Relaxed structures from a DFT study of W on Ga's site in GaP (F-43m)

They can include metastable forms and reference structures, such as a clean host or a free molecule. Learned potentials proposed many of the starting structures, and made any amorphous part.

A periodic cell (Ga26P27W, charge -2, net moment 1 μB), relaxed in DD-RSH-CAM:
54
Lattice="-8.178 0 8.178 0 8.178 8.178 -8.178 8.178 0" pbc="T T T"
P -4.083 4.083 4.088
P -6.81 6.801 4.081
P -9.54 9.533 4.076
Ga -8.171 8.175 5.437
Ga -2.729 8.163 5.438
Ga -5.453 5.447 5.462
Ga -10.898 10.886 5.452
P -6.806 4.065 6.815
P -9.535 6.81 6.814
P -4.074 6.798 6.821
P -12.276 9.532 6.809
P -6.806 9.538 6.812
P -9.541 12.263 6.807
W -8.204 0.122 8.145
Ga -8.173 5.432 8.175
Ga -10.913 8.175 8.177
Ga -5.432 8.175 8.176
Ga -13.626 10.878 8.214
Ga -8.171 10.915 8.177
Ga -10.853 13.65 8.215
P -9.426 15.048 9.448
P -9.533 4.065 9.542
P -12.27 6.803 9.538
P -6.808 6.808 9.539
P -9.536 9.538 9.542
P -4.067 9.531 9.545
P -12.257 12.274 9.532
P -6.801 12.265 9.548
P -14.978 9.489 9.555
Ga -10.89 5.447 10.893
Ga -13.622 8.18 10.908
Ga -8.172 8.175 10.915
Ga -16.315 10.88 10.905
Ga -10.906 10.91 10.911
Ga -5.444 10.884 10.901
Ga -13.611 13.627 10.912
Ga -8.203 13.65 10.868
Ga -10.85 16.294 10.861
P -9.528 6.797 12.271
P -12.26 9.541 12.266
P -6.801 9.532 12.277
P -14.989 12.274 12.268
P -9.539 12.282 12.258
P -12.262 15.025 12.264
Ga -13.614 10.911 13.621
Ga -8.195 10.9 13.61
Ga -10.911 13.629 13.617
Ga -16.313 13.647 13.668
Ga -13.669 16.294 13.674
P -9.591 9.55 14.927
P -12.27 12.283 14.992
P -15.086 15.048 15.094
Ga -10.912 10.899 16.328
Ga -13.665 13.654 16.323

A periodic cell (Ga26P27W, charge +3), relaxed in DD-RSH-CAM:
54
Lattice="-8.178 0 8.178 0 8.178 8.178 -8.178 8.178 0" pbc="T T T"
Ga -2.782 2.787 0.083
Ga -5.406 5.413 0.064
Ga -5.449 2.745 2.73
Ga -2.738 5.448 2.737
Ga -2.777 0.082 2.779
Ga -0.075 2.78 2.775
Ga -8.118 5.412 2.774
Ga -5.406 8.12 2.772
P -4.086 4.085 4.092
P -6.818 6.821 4.109
P -9.528 9.532 4.115
Ga -5.398 0.083 5.399
Ga -2.725 2.74 5.449
Ga -8.1 2.784 5.4
Ga -5.442 5.448 5.439
Ga -0.064 5.41 5.402
Ga -2.777 8.114 5.401
Ga -10.89 5.475 5.468
Ga -8.171 8.175 5.479
Ga -5.473 10.898 5.47
P -6.822 4.115 6.823
P -9.537 6.821 6.819
P -4.111 6.821 6.819
P -12.238 9.533 6.825
P -6.817 9.541 6.818
P -9.528 12.25 6.825
Ga -5.399 2.781 8.098
Ga -2.774 5.409 8.11
Ga -8.178 5.482 8.178
Ga -10.877 8.175 8.184
Ga -5.479 8.177 8.173
Ga -8.177 10.881 8.179
W -8.162 16.272 8.194
P -9.532 4.115 9.535
P -12.246 6.821 9.539
P -6.817 6.821 9.538
P -15.06 9.511 9.463
P -9.538 9.542 9.539
P -4.116 9.533 9.533
P -6.825 12.252 9.533
P -9.565 15.01 9.548
P -12.271 12.266 9.561
Ga -5.467 5.472 10.888
Ga -8.183 8.177 10.876
Ga -10.886 10.897 10.883
P -9.537 6.821 12.246
P -6.825 9.533 12.241
P -12.266 9.585 12.268
P -14.971 12.266 12.261
P -9.567 12.265 12.273
P -12.266 14.979 12.267
P -12.263 12.266 14.969
P -14.981 15.011 14.974
P -9.449 9.48 15.097

A periodic cell (Ga26P27W, charge -3), relaxed in DD-RSH-CAM:
54
Lattice="-8.178 0 8.178 0 8.178 8.178 -8.178 8.178 0" pbc="T T T"
P -4.074 4.088 4.089
P -6.796 6.815 4.064
P -9.531 9.543 4.072
Ga -8.151 2.756 5.413
Ga -2.715 8.092 5.443
Ga -8.158 8.182 5.428
Ga -5.448 5.455 5.461
Ga -10.886 10.894 5.458
P -6.783 4.073 6.825
P -9.526 6.817 6.814
P -4.07 6.776 6.839
P -12.274 9.543 6.809
P -6.792 9.545 6.812
P -9.53 12.277 6.808
Ga -10.924 2.757 8.182
Ga -8.162 5.437 8.177
Ga -10.913 8.183 8.18
Ga -5.419 8.179 8.178
Ga -8.158 10.93 8.181
Ga -13.643 10.852 8.251
Ga -10.818 13.666 8.252
P -9.363 15.118 9.387
P -12.279 6.818 9.541
P -6.792 6.808 9.547
P -15.06 9.415 9.467
P -9.527 9.544 9.546
P -12.246 12.267 9.536
P -9.517 4.074 9.556
P -4.054 9.533 9.553
P -6.788 12.285 9.551
Ga -8.215 13.693 10.836
Ga -10.814 16.278 10.844
Ga -10.885 5.456 10.889
Ga -13.646 8.24 10.876
Ga -8.161 8.179 10.919
Ga -16.273 10.854 10.879
Ga -10.898 10.912 10.934
Ga -5.437 10.885 10.9
Ga -13.591 13.619 10.924
P -9.523 12.309 12.244
P -9.501 6.775 12.265
P -12.247 9.521 12.269
P -6.784 9.533 12.282
P -14.977 12.267 12.269
P -12.253 15.04 12.265
Ga -13.582 10.911 13.618
Ga -10.905 13.628 13.614
Ga -16.266 13.664 13.693
Ga -13.68 16.275 13.703
P -9.73 9.693 14.777
P -12.276 12.31 14.999
P -15.145 15.121 15.151
W -8.358 8.436 16.169
Ga -13.689 13.699 16.299

A periodic cell (Ga26P27W, charge -1, net moment 2 μB), relaxed in DD-RSH-CAM with forces of up to 0.17 eV/Å left:
54
Lattice="-8.178 0 8.178 0 8.178 8.178 -8.178 8.178 0" pbc="T T T"
Ga -8.171 10.893 2.738
Ga -5.427 8.167 2.751
P -4.087 4.085 4.091
P -6.815 6.807 4.09
P -9.548 9.529 4.08
Ga -8.177 8.179 5.447
Ga -2.75 8.161 5.43
Ga -5.458 5.445 5.463
Ga -10.899 10.893 5.452
P -6.814 4.067 6.821
P -9.542 6.812 6.816
P -4.086 6.801 6.824
P -12.274 9.534 6.804
P -6.812 9.543 6.816
P -9.543 12.27 6.812
W -8.191 0.16 8.159
Ga -8.178 5.441 8.178
Ga -10.911 8.181 8.178
Ga -5.444 8.18 8.18
Ga -13.623 10.884 8.194
Ga -8.175 10.918 8.18
Ga -2.745 10.895 8.168
Ga -10.869 13.649 8.201
P -9.436 15.038 9.448
P -9.539 4.067 9.536
P -12.267 6.806 9.537
P -6.812 6.81 9.542
P -9.54 9.544 9.543
P -12.267 12.274 9.534
P -14.953 9.508 9.598
P -4.079 9.529 9.556
P -6.809 12.269 9.551
Ga -10.897 5.444 10.894
Ga -8.176 8.179 10.91
Ga -10.906 10.913 10.909
Ga -5.451 10.891 10.907
Ga -13.619 13.632 10.913
Ga -8.19 13.651 10.879
Ga -10.859 16.299 10.864
P -9.538 6.805 12.266
P -12.263 9.549 12.27
P -6.803 9.527 12.277
P -14.995 12.277 12.27
P -9.537 12.282 12.263
P -12.267 15.025 12.269
Ga -13.623 10.912 13.629
Ga -8.181 10.901 13.609
Ga -10.912 13.633 13.621
Ga -16.342 13.649 13.657
Ga -13.671 16.301 13.675
P -9.605 9.549 14.917
P -12.268 12.282 14.997
P -15.086 15.031 15.092
Ga -13.659 13.647 16.341

A periodic cell (Ga26P27W, charge -1), relaxed in DD-RSH-CAM:
54
Lattice="-8.178 0 8.178 0 8.178 8.178 -8.178 8.178 0" pbc="T T T"
Ga -2.728 5.455 2.728
P -4.087 4.08 4.091
P -6.813 6.812 4.083
P -9.539 9.541 4.086
Ga -8.177 8.175 5.445
Ga -5.449 5.455 5.45
Ga -10.902 10.893 5.456
Ga -8.163 13.633 5.469
P -6.806 4.089 6.809
P -9.539 6.81 6.817
P -4.081 6.81 6.815
P -12.271 9.54 6.818
P -6.813 9.536 6.816
P -9.542 12.264 6.815
W -8.18 0.021 8.174
Ga -8.177 5.439 8.179
Ga -10.911 8.175 8.178
Ga -5.443 8.175 8.18
Ga -13.632 10.896 8.191
Ga -8.177 10.908 8.179
Ga -10.886 13.634 8.194
P -9.546 4.09 9.55
P -12.273 6.812 9.542
P -6.814 6.81 9.541
P -15.006 9.519 9.53
P -9.539 9.536 9.543
P -4.084 9.541 9.542
P -12.269 12.271 9.535
P -6.812 12.266 9.543
P -9.492 15.022 9.498
Ga -13.624 8.194 10.909
Ga -8.176 8.175 10.913
Ga -16.343 10.896 10.902
Ga -10.901 10.916 10.899
Ga -5.453 10.895 10.902
Ga -13.621 13.634 10.912
Ga -8.194 13.633 10.892
Ga -10.881 16.338 10.885
P -9.541 6.81 12.275
P -6.814 9.542 12.271
P -12.267 9.569 12.267
P -14.998 12.271 12.265
P -9.541 12.271 12.27
P -12.267 15.024 12.266
Ga -10.91 8.191 13.624
Ga -13.635 10.916 13.633
Ga -8.188 10.901 13.63
Ga -10.913 13.638 13.622
Ga -13.649 16.338 13.652
P -9.535 9.53 14.998
P -12.264 12.271 14.994
P -15.038 15.022 15.039
Ga -10.903 10.901 16.346
Ga -13.643 13.634 16.339

A periodic cell (Ga26P27W, net moment 3 μB), relaxed in DD-RSH-CAM with forces of up to 0.13 eV/Å left:
54
Lattice="-8.178 0 8.178 0 8.178 8.178 -8.178 8.178 0" pbc="T T T"
Ga -2.719 0.011 2.721
Ga -8.174 5.464 2.732
Ga -8.17 10.893 2.729
Ga -5.421 8.159 2.76
P -4.087 4.085 4.09
P -6.811 6.812 4.102
P -9.539 9.543 4.095
Ga -2.756 8.156 5.419
Ga -5.457 0.011 5.458
Ga -5.457 5.44 5.461
Ga -10.903 5.453 5.454
Ga -8.175 8.179 5.456
Ga -10.897 10.91 5.459
P -6.82 4.07 6.82
P -9.538 6.812 6.817
P -4.097 6.813 6.815
P -12.262 9.542 6.817
P -6.815 9.546 6.817
P -9.535 12.28 6.818
W -8.194 0.068 8.164
Ga -8.178 5.445 8.178
Ga -13.627 5.465 8.185
Ga -2.723 5.466 8.176
Ga -10.9 8.178 8.18
Ga -5.456 8.179 8.178
Ga -13.629 10.892 8.184
Ga -8.176 10.914 8.18
Ga -2.735 10.902 8.174
P -9.534 4.071 9.538
P -12.256 6.813 9.546
P -6.815 6.81 9.541
P -9.539 9.546 9.54
P -4.092 9.541 9.541
P -12.266 12.268 9.537
P -6.816 12.28 9.542
P -9.508 15.012 9.523
P -14.953 9.49 9.583
Ga -10.895 5.44 10.898
Ga -5.451 5.452 10.904
Ga -8.178 8.179 10.899
Ga -10.903 10.906 10.906
Ga -5.456 10.909 10.899
P -9.539 6.811 12.258
P -6.815 9.541 12.263
P -12.265 9.55 12.269
P -14.995 12.268 12.267
P -9.54 12.273 12.267
P -12.266 15.005 12.268
Ga -8.177 5.466 13.63
Ga -13.627 10.906 13.631
Ga -8.183 10.903 13.618
P -9.599 9.528 14.931
P -12.268 12.272 14.997
P -15.012 15.013 15.027

A periodic cell (Ga26P27W, net moment 1 μB), relaxed in DD-RSH-CAM with forces of up to 0.11 eV/Å left:
54
Lattice="-8.178 0 8.178 0 8.178 8.178 -8.178 8.178 0" pbc="T T T"
Ga -2.723 2.723 0.006
Ga -2.728 0.016 2.731
Ga -5.454 2.726 2.728
Ga -0.015 2.736 2.731
Ga -8.172 5.446 2.73
Ga -2.734 5.456 2.73
P -4.086 4.083 4.091
P -6.814 6.817 4.088
P -9.532 9.541 4.094
Ga -5.449 0.014 5.45
Ga -8.164 2.736 5.448
Ga -5.446 5.455 5.446
Ga -2.732 8.181 5.448
Ga -0.01 5.449 5.451
Ga -10.903 5.46 5.452
Ga -8.174 8.178 5.456
Ga -10.901 10.9 5.453
Ga -5.458 10.911 5.456
P -6.805 4.098 6.811
P -9.536 6.812 6.818
P -4.09 6.815 6.816
P -12.263 9.543 6.821
P -6.813 9.543 6.818
P -9.542 12.265 6.816
Ga -5.454 2.726 8.174
Ga -8.177 5.445 8.178
Ga -2.734 5.444 8.178
Ga -10.901 8.178 8.178
Ga -5.453 8.177 8.18
Ga -8.177 10.908 8.179
W -8.174 16.332 8.177
P -9.549 4.099 9.547
P -12.268 6.817 9.539
P -6.818 6.812 9.54
P -15.021 9.529 9.527
P -9.539 9.543 9.54
P -4.094 9.544 9.54
P -12.276 12.262 9.539
P -6.812 12.266 9.541
P -9.537 15.007 9.526
Ga -5.452 5.457 10.903
Ga -13.622 8.184 10.911
Ga -8.179 8.177 10.902
Ga -10.901 10.911 10.896
P -9.542 6.816 12.266
P -6.819 9.542 12.264
P -12.264 9.564 12.269
P -14.995 12.27 12.266
P -9.544 12.266 12.27
P -12.267 15.005 12.266
P -9.513 9.528 15.008
P -12.252 12.256 14.989
P -14.993 15 15.011
Ga -13.615 13.614 16.353
